{"formula": "tetragonal BVO4", "sg": "I-4", "case": "under an applied pressure of 2 GPa", "xc": "GW (G0W0 from PBEsol)", "computed band gap [eV]": 5.3}
{"formula": "delafossite copper aluminum oxide", "sg": "R-3m", "xc": "PBE+U", "computed band gap [eV]": 2.0}
{"formula": "KBiZr2O6", "sg": "Pmm2", "case": "+1.2% uniaxial strain along [010]", "xc": "PBE0@PBE", "computed band gap [eV]": 5.4}
{"formula": "rhombohedral CsHgAs3O6", "sg": "R3", "xc": "HSE06@PBE", "computed band gap [eV]": 2.7}
{"formula": "rhombohedral KLiNb2O6", "sg": "R3", "case": "(0001)-plane biaxial strain: -3%", "xc": "HSE06@PBE", "computed band gap [eV]": 6.0}
{"formula": "orthorhombic SnO (tin monoxide)", "sg": "Pmn2_1", "experiment": "SnO (P4/nmm): band gap 0.7 eV (indirect, approximate)", "xc": "optB86b-vdW", "computed band gap [eV]": 1.3}
{"formula": "zinc-blende scandium nitride", "case": "under an applied pressure of 4.5 GPa", "experiment": "ScN (Fm-3m) at ambient pressure: band gap 0.9 eV", "xc": "PBE0", "computed band gap [eV]": 4.4}
{"formula": "cubic Cs2AgBiBr6 (cesium silver bismuth bromide)", "sg": "Fm-3m", "experiment": "band gap 2.22 eV (cubic double perovskite, powder, UV-Vis absorption)", "xc": "DFT (PBEsol)", "computed band gap [eV]": 1.1}
{"formula": "orthorhombic RuAsP", "sg": "Pmn2_1", "case": "-2.25% strain along [001], no Poisson relaxation", "experiment": "unstrained RuAsP (phase not stated): optical gap 0.8 eV (298 K, approximate, sintered powder, diffuse reflectance)", "xc": "HSE06 hybrid DFT", "computed band gap [eV]": 1.0}
{"formula": "tetragonal PbGeSi14", "sg": "P-42m", "xc": "DFT (PBEsol)", "computed band gap [eV]": 0.0}
{"formula": "InGaNBi", "sg": "P3m1", "xc": "rev-vdW-DF2", "computed band gap [eV]": 0.0}
{"formula": "trigonal SnSi3", "sg": "P3m1", "xc": "DFT (PBE)", "computed band gap [eV]": 0.0}
{"formula": "HfTiO4", "sg": "Pmmn", "case": "on the lattice of HfZrO4", "experiment": "HfTiO4 (orthorhombic, Pbcn): optical gap 3.42 eV (nanostructure, nanocrystalline sputtered film, allowed indirect transition, optical transmission)", "xc": "r2SCAN+rVV10", "computed band gap [eV]": 2.3}
{"formula": "tetragonal CuGaTi2Se6", "sg": "P4/mmm", "xc": "HSE03", "computed band gap [eV]": 0.0}
{"formula": "2H-SnS2", "sg": "P-3m1", "experiment": "optical gap 2.29 eV (300 K, piezoreflectance)", "xc": "DFT-LDA", "computed band gap [eV]": 1.2}
{"formula": "ZrGeSi4N8", "sg": "Pm", "case": "+3% uniaxial strain along [001], other dimensions held", "xc": "DFT-LDA", "computed band gap [eV]": 2.1}
{"formula": "tetragonal ZrCuSi2", "sg": "P4/nmm", "case": "(001)-plane biaxial strain: -3%", "xc": "r2SCAN meta-GGA", "computed band gap [eV]": 0.0}
{"formula": "beta-InSe", "sg": "P63/mmc", "experiment": "band gap 1.34 eV (as the energy of the lowest free exciton, at 17 K, by optical absorption, on a single crystal)", "xc": "PBE+D3(BJ)", "computed band gap [eV]": 0.4}
{"formula": "monoclinic Ga2AlBAs4", "sg": "Pm", "case": "uniaxially strained by +0.75% along [100]", "xc": "PBEsol0", "computed band gap [eV]": 1.8}
{"formula": "orthorhombic Pb2BiVO6", "sg": "Amm2", "xc": "DFT (PBE)", "computed band gap [eV]": 1.2}
{"formula": "tetragonal YTaO4 (yttrium tantalate)", "sg": "I-4m2", "experiment": "YTaO4 (phase not stated): optical gap 5.0 eV (luminescence excitation spectrum)", "xc": "r2SCAN meta-GGA", "computed band gap [eV]": 3.0}
{"formula": "GeBi4Te7", "sg": "P-3m1", "case": "-0.5% biaxial strain in the (0001) plane", "experiment": "unstrained GeBi4Te7 (P-3m1): band gap 0.21 eV (electrical resistivity)", "xc": "DFT-LDA", "computed band gap [eV]": 0.4}
{"formula": "cubic KLaHf2O6", "sg": "Fm-3m", "xc": "HSEsol", "computed band gap [eV]": 4.5}
{"formula": "14H-silicon carbide", "experiment": "SiC (phase not stated): band gap 2.99 eV (indirect)", "xc": "DFT (PBEsol)", "computed band gap [eV]": 1.7}
{"formula": "orthorhombic Co3NiSi8", "sg": "Cmmm", "case": "under an applied pressure of 5 GPa", "xc": "DFT (PBEsol)", "computed band gap [eV]": 0.0}
{"formula": "hcp rhodium", "sg": "P6_3/mmc", "case": "uniaxially strained by +0.5% along [0001]", "experiment": "unstrained Rh (Fm-3m): band gap 0 eV (a metal, no gap)", "xc": "revPBE", "computed band gap [eV]": 0.0}
{"formula": "trigonal HfTa2O6", "sg": "P-3m1", "xc": "DFT (PBE)", "computed band gap [eV]": 0.0}
{"formula": "cubic HfSiO4 (hafnium silicate)", "sg": "F-43m", "experiment": "HfSiO4 (amorphous): band gap 6.0 eV", "xc": "r2SCAN meta-GGA", "computed band gap [eV]": 5.4}
{"formula": "Na3Sb", "sg": "Pmm2", "case": "+0.8% uniaxial strain along [010]", "experiment": "unstrained Na3Sb (α, P63/mmc): band gap 1.1 eV", "xc": "SCAN", "computed band gap [eV]": 0.0}
{"formula": "monoclinic Hf2Se3Te", "sg": "Cm", "case": "P3m1 site ordering", "xc": "PBE+D3(BJ)", "computed band gap [eV]": 0.0}
{"formula": "rhombohedral KSbO3 (potassium metaantimonate)", "sg": "R-3", "case": "[0001], [11-20] shear strain component = +2.25%", "xc": "HSE06+D3(BJ)-ATM", "computed band gap [eV]": 4.2}
{"formula": "hexagonal Mn2AlAs3", "sg": "P-6m2", "case": "under an applied pressure of 3 GPa", "xc": "DFT (PBEsol)", "computed band gap [eV]": 0.0}